Formula; Space group; Functional; Mean atomic volume [Å³/atom]; lab value
MgMnFeCl6; Pnn2; r2SCAN+U; 21.9; -
PdCdTl2Cl6; I4/mmm, #139; r²SCAN; 27.2; -
OsRa2NaO6; R-3m, #166; r²SCAN; 15.1; -
Ni7Gd2; R-3m, #166; r²SCAN; 13.9; volume = 14.26 Å³/atom (diffraction)
Rb2CrO3; Cmce; r2SCAN+U; 19.0; -
V2Mn7O10; P-1, #2; PBE+U; 11.6; -
V2TlS4; Imm2, #44; r²SCAN; 21.0; -
K2PdSe2; Immm; HSE; 27.4; -
Li2CuGe; F-43m; GGA-PBE; 13.3; -
Fe2CuO4; P1, #1; r²SCAN; 10.5; -
CoNaF4; P2_1/c, #14; r2SCAN+U; 11.9; -
VNb2Be6N9; P1, #1; r²SCAN; 9.5; -